DFT results

We ran PBEsol on the (110) surface of Ge (Ia-3) (4.9 Å film, hydrogen-capped) and found that its electron affinity χ is 3.44 eV. We ran PBE on the As_Ga^0 defect in La2GaAl2As (Imm2, No. 44) (30-site supercell) and found that its density of states within about 0.4 eV of the Fermi energy is 0.339 states/eV per atom. When a sheet of Hf3ZrSSe7 (Cm) (1 layer) is calculated with HSE06@PBE, the ionization potential (IP) is 6.00 eV. We ran LDA on a neutral Nb vacancy in rhombohedral KNbO3 (R3m) (35-atom cell) and found that its net spin magnetic moment per cell is 5 Bohr magnetons and its maximum atom-resolved spin moment is 0.682 Bohr magnetons. We ran PBEsol on Co2Ni3Cu (Cm) and found that its magnetic moment per atom is 0.89 Bohr magnetons per atom. When pyrite-type PtP2 (Pa-3, No. 205) is calculated with PBEsol, the volume is 15.4 Å³/atom. Experimentally, it has a volume of 15.40 Å³/atom (diffraction). We ran rSCAN on the (100) surface of BaHCl (P4/nmm) (11.1 Å film) and found that its electron affinity χ is 1.07 eV. We ran PBEsol on a sheet of In2Ga2Te2SeS and found that its theoretical E_g is 1.14 eV. When CaAl2Si2 (P-3m1, No. 164) is calculated with RPBE, the density of states within about 0.4 eV of the Fermi energy is 0.140 states/eV per atom. We ran SevenNet-0 (machine-learned potential) on Sc2In4O9 (Cm, No. 8) and found that its heat of formation is -2.17 eV per atom. We ran r2SCAN on the L12 VPt3 (111) surface (film 9.0 angstroms in thickness) and found that its theoretical E_g is 0.00 eV. We ran r2SCAN on a two-dimensional crystal of BAs (P6_3/mmc, No. 194) (number of layers: 1) and found that its theoretical E_g is 0.99 eV. In experiments on bulk BAs (cubic (zinc blende), F-43m), the band gap is 1.82 eV (single crystal, 300 K, UV-visible absorption). When VNbN2 (P-6m2, No. 187) is calculated with PBEsol, the volume is 9.5 Å³/atom. We ran PBEsol on the Y2ScGaN4 (11-20) surface (R3m, No. 160) (film 6.6 angstroms in thickness) and found that its theoretical E_g is 1.33 eV. When Nb3Sn (Pm-3m, No. 221) is calculated with PBE+rVV10L (remark: doubtful: the k-mesh, or the interpolation on it, may be too coarse), the density of states within about 0.2 eV of the Fermi energy is 0.995 states/eV per atom. When Co3RuSi8 (Pm-3m, No. 221) is calculated with AM05, the density of states within about 0.4 eV of the Fermi energy is 0.410 states/eV per atom. When the Sn_Si^0 defect in SnSiO4 (P2_1, No. 4) (24-site supercell) is calculated with HSE06@PBE, the theoretical widest gap in the density of states around E_F is 4.058 eV and the theoretical highest occupied to lowest unoccupied eigenvalue gap is 4.058 eV. We ran PBE on the (0001) surface of Sc2O3 (P-3m1) (11.1 Å film) and found that its theoretical E_g is 3.90 eV. Measurements on bulk Sc2O3 (cubic, Ia-3) find a band gap of 6.0 eV. When GaAl4P5 (R3m, No. 160) is calculated with PBE, the static dielectric constant ε_0 is 10.9. We ran PBE+D3(BJ) on a two-dimensional crystal of 1T-HfS2 (P-3m1, No. 164) (5-layer stack) and found that its effective mass of electrons is 0.45 m0. When the LiAg (10-10) surface (P6_3/mmc, No. 194) (film 5.1 angstroms in thickness) is calculated with PW91, the density of states within about 0.2 eV of the Fermi energy is 0.329 states/eV per atom. When the zinc-blende ZnTe (110) surface (film 19.3 angstroms in thickness) is calculated with PBE+D3(BJ), the ionization potential (IP) is 5.09 eV. As measured, it has an ionisation energy of 5.76 eV ((110) face). We ran LDA on the Co2NiSi6 (100) surface (Immm, No. 71) (film 3.8 angstroms in thickness) (remark: doubtful: it includes the strain energy of another functional's geometry) and found that its surface energy γ is 1.95 J m⁻². We ran PBE0@PBE on the (100) surface of AlNO4 (P21) (11.6 Å film) and found that its theoretical E_g is 4.67 eV. When the V_Al^0 defect (site 3 of 4) in BAlSbAs (P1, No. 1) (48-atom supercell, elemental reference states) is calculated with PET-OMAD-S (machine-learned potential), the ΔE_f is 1.76 eV. When Ta4AsP3 (C2, No. 5) is calculated with PBEsol, the volume is 15.9 Å³/atom. When the WC-type MoP (11-20) surface (film 9.6 angstroms in thickness) is calculated with WC (remark: doubtful: it includes the strain energy of another functional's geometry), the surface energy γ is 2.70 J m⁻². When a neutral Nb interstitial in Y2TaNbO8 (C2) (24-atom cell) is calculated with PBE, the max. displacement of host atoms is 0.281 angstrom. When the N_C defect (site 2 of 2) in Hf5Al2C3 (R-3m, No. 166) (on 1 of 9 sublattice sites) is calculated with PBE, the lattice parameter along the a axis is 3.278 angstrom, the lattice parameter c is 50.88 angstrom, the average distance from the dopant site to its 6 nearest neighbors is 2.262 angstrom and the volume change per atom is -0.826 %. When V substituting for W in WMoSe4 (P-6m2) (1 in 4) is calculated with rev-vdW-DF2 (remark: doubtful: the moment doesn't fit the electron count, so bands are partly filled on this k-mesh), the net spin magnetic moment per cell is 0.635 Bohr magnetons and the maximum atom-resolved spin moment is 0.273 Bohr magnetons. We ran PBEsol on SnSi2Ge (P3m1, No. 156) and found that its density of states within about 0.4 eV of the Fermi energy is 0.065 states/eV per atom. We ran PBEsol on the chalcopyrite CuGaSe2 (110) surface (film 5.9 angstroms in thickness) and found that its electron affinity χ is 4.76 eV. Experimentally, CuGaSe2 (I-42d) has an electron affinity of 4 eV.